Within DFT-HSE06, IrRu$_5$Nb$_2$ in Amm2 (same cell size and shape as V$_2$Ru$_5$Ir) is found to have a calculated E$_{gap}$ of 0.00 eV.

Within BLYP, Al$_2$TaTi in P2/m is found to have a calculated E$_{gap}$ of 0.00 eV.

BeHF in I212121 (-2% biaxial strain in the (100) plane) was studied in DFT-PBEsol, where its calculated E$_{gap}$ equals 6.29 eV.

Nb$_3$Mo$_5$ in P4/mmm (same cell size and shape as Ta$_5$Nb$_3$) was studied in DFT-HSE06, where its calculated E$_{gap}$ equals 0.00 eV.

Within optB88-vdW, AlGa$_2$As$_3$ in Cmc2$_1$ is found to have a calculated E$_{gap}$ of 0.77 eV.

AlMg$_3$ScO$_6$ in R3m was studied in DFT-HSE06, where its calculated E$_{gap}$ equals 5.44 eV.

Within HSE06+D3(BJ), 2H-tungsten diselenide is found to have a calculated E$_{gap}$ of 1.49 eV. When WSe2 (P63/mmc) is measured, the band gap is 1.23 eV.

Within DFT-PBEsol, CuSiNS in P6$_3$mc is found to have a calculated E$_{gap}$ of 0.00 eV.

SiH$_3$Br (bromosilane) in Cmc2$_1$ (at 3 gigapascals) was studied in GW (G₀W₀@PBE), where its calculated E$_{gap}$ equals 6.68 eV.

Ta2WGe2Si4 in C222 was studied in DFT-HSE06, where its calculated E$_{gap}$ equals 0.00 eV.

Co$_2$LaB$_2$ in I4/mmm (-1% isotropic strain within the (001) plane) was studied in DFT-PBEsol, where its calculated E$_{gap}$ equals 0.00 eV. Experimentally, unstrained Co2LaB2 (I4/mmm) has a band gap of 0 eV (metallic, no gap).

GaY in Cmcm was studied in optB88-vdW+SOC, where its calculated E$_{gap}$ equals 0.00 eV.

Within DD-r2SCANH, ordered PtSe$_{0.5}$S$_{0.5}$ in Fmmm (-2.25% axial strain in the [100] direction) is found to have a calculated E$_{gap}$ of 0.90 eV.

Within DFT-HSE06, ordered Ta$_{1.5}$Nb$_{0.5}$Rh$_2$In in Amm2 (+0.8% isotropic strain within the (010) plane) is found to have a calculated E$_{gap}$ of 0.00 eV.

WMo3SSe7 in P3m1 (at 1.5 GPa) was studied in HSE06+D3(BJ), where its calculated E$_{gap}$ equals 0.90 eV.

MoV$_2$TiO$_6$ in R3 (-1.2% isotropic strain within the (11$\bar{2}$0) plane) was studied in DFT-HSE06 (remark: doubtful), where its calculated E$_{gap}$ equals 1.28 eV.

Within DFT (LDA), Ru$_7$Nb in P$\bar{6}$m2 is found to have a calculated E$_{gap}$ of 0.00 eV.

InGa2AlAs4 in I-42m was studied in revM06, where its calculated E$_{gap}$ equals 2.82 eV.

Within PBEsol+D3, NaO (sodium peroxide) in C2/m is found to have a calculated E$_{gap}$ of 2.03 eV.

Within revPBE0, ZnHgBeTe$_3$ in Imm2 is found to have a calculated E$_{gap}$ of 2.26 eV.

Cd2Zr3O8 in C2/m was studied in DFT-HSE06, where its calculated E$_{gap}$ equals 4.81 eV.

Within DFT-PBEsol, Y2ScRh3Ni3In3 in Imm2 (-0.5% biaxial strain in the (010) plane) is found to have a calculated E$_{gap}$ of 0.00 eV.

Within DFT-HSE06, Sn$_3$SrO$_4$ in P$\bar{6}$2c (same cell size and shape as BaSn$_3$O$_4$) is found to have a calculated E$_{gap}$ of 2.65 eV.

Within RS-DDH, YKFr$_2$Cl$_6$ in Fm$\bar{3}$m is found to have a calculated E$_{gap}$ of 8.05 eV.

InBi$_2$SbSe$_6$ in Pm was studied in DFT-HSE06, where its calculated E$_{gap}$ equals 0.83 eV.

Within DFT-HSE06, CdCa$_2$As$_2$ in Cmc2$_1$ is found to have a calculated E$_{gap}$ of 1.59 eV. When it is measured, the band gap is 1.0 eV (UV/vis absorption).

Ca$_5$B$_3$O$_9$F in Cm (+0.75% axial strain in the [010] direction) was studied in PBEsol+D3(BJ), where its calculated E$_{gap}$ equals 4.20 eV.

rock-salt ZnTe in Fm-3m was studied in DFT (LDA), where its calculated E$_{gap}$ equals 0.00 eV. In the lab, ZnTe (F-43m) shows a band gap of 2.26 eV.

Within DD-r2SCANH, Mg2BrI3 in Pm (-3% uniaxial strain along [010]) is found to have a calculated E$_{gap}$ of 5.55 eV.

Within rev-vdW-DF2, CuMgSr in P4/nmm is found to have a calculated E$_{gap}$ of 0.00 eV.

Within HISS, K$_3$VO$_4$ (potassium orthovanadate) in Imm2 is found to have a calculated E$_{gap}$ of 5.35 eV.

Within vdW-DF-C09, MoVSi$_4$ in C2/m (same cell size and shape as TaMoSi$_4$) is found to have a calculated E$_{gap}$ of 0.00 eV.